First-principles data

CuIn₂Al₃O₈ (space group Cm), (001) in-plane biaxial strain of +0.8% / DFT (PBE) / average DOS within approximately ±0.4 eV of the Fermi level 0.114 states/eV per atom / near-EF spin polarization -23.17 % / max. atomic spin moment ms 0.095 Bohr magnetons / total energy per atom referenced to zero strain 0.976 meV per atom / average in-plane stress (tensile positive) 1.914 GPa
zinc-blende AlP (space group F-43m), -0.8% biaxial strain in the (001) plane / PBE+D3(BJ) / orientationally averaged effective hole mass (harmonic average) 0.378 m₀ / total energy per atom referenced to zero strain 1.048 meV per atom / average in-plane stress (tensile positive) -1.056 GPa
CuSe (space group Cmcm), +2.25% uniaxial strain along [001], other dimensions held / PET-MAD-S 1.6 (machine-learned potential) / total energy per atom referenced to zero strain 3.266 meV per atom / σ (uniaxial, tension positive) 2.288 GPa
InB₂P₃ (space group R3), (112̄0) in-plane biaxial strain of +2% / MACE-MPA-0+D3(BJ) (machine-learned potential) / total energy per atom referenced to zero strain 6.228 meV per atom / average in-plane stress (tensile positive) 3.029 GPa
Ba₂SrZr₂SnO₉ (space group P3m1), (0001) in-plane biaxial strain of +2% / DFT (PBE) / lattice parameter a 6.055 angstrom / unit cell dimension c 7.165 angstrom / theoretical density 5.893 g cm⁻³ / mean distance to the closest neighbouring atom 2.277 angstrom / shortest Sr–neighbor distance in the first coordination shell 2.903 angstrom / longest center-to-vertex distance in the Sr coordination polyhedron 3.028 angstrom
15R-carborundum / PET-MAD-S 1.6 (machine-learned potential) / mean atomic volume 10.4 Å3/atom [measured: SiC (P3m1): volume 10.35 Å³/atom (diffraction)]
ScAlO3 (space group R32) / DFT-LDA (remark: doubtful) / electron effective mass 1.81 m₀
AgCd₂GaO₄ (space group P2/m) / DFT (PBE) / formation energy from the elements -1.01 eV/atom
ordered Ge₀.₁₂₅Si₀.₈₇₅ (space group Pm) / Tersoff (force field) / mean atomic volume 20.3 Å3/atom
TaNbMo₂Co₁₂ (space group P6̄m2), (0001)-plane biaxial strain: +1%, cell clamped out of plane / PET-OMat-S (machine-learned potential) / total energy per atom referenced to zero strain 4.066 meV per atom / average in-plane stress (tensile positive) 5.404 GPa
W₂CuAl₅ (space group P4/mmm), uniaxial [100] strain of +1.6%, laterally clamped / r2SCAN meta-GGA / calculated energy gap 0.00 eV
In₂GaP₃ (space group P3m1), (0001) in-plane biaxial strain of +1% / GLLB-SC / calculated Eg^dir 1.240 eV
K₄CdP₂ (space group R3̄m), +0.8% uniaxial deformation along [112̄0] / DFT (PBEsol) (remark: doubtful) / static dielectric constant κ 8.6
Al2NP (space group R3m), -0.5% uniaxial strain along [1-100] / DFT (PBEsol) (remark: without LO-TO splitting) / highest phonon wavenumber at q = 0 (without LO–TO splitting) 641 cm-1
SnZnSSe, freestanding sheet, uniaxially strained in-plane by +2%, normal to a shortest lattice vector / DFT (PBEsol) (remark: doubtful) / E_vac − E_CBM 4.75 eV
PbGe (space group P6₃mc), (112̄0) in-plane biaxial strain of +1.5% / rVV10 / calculated energy gap 0.00 eV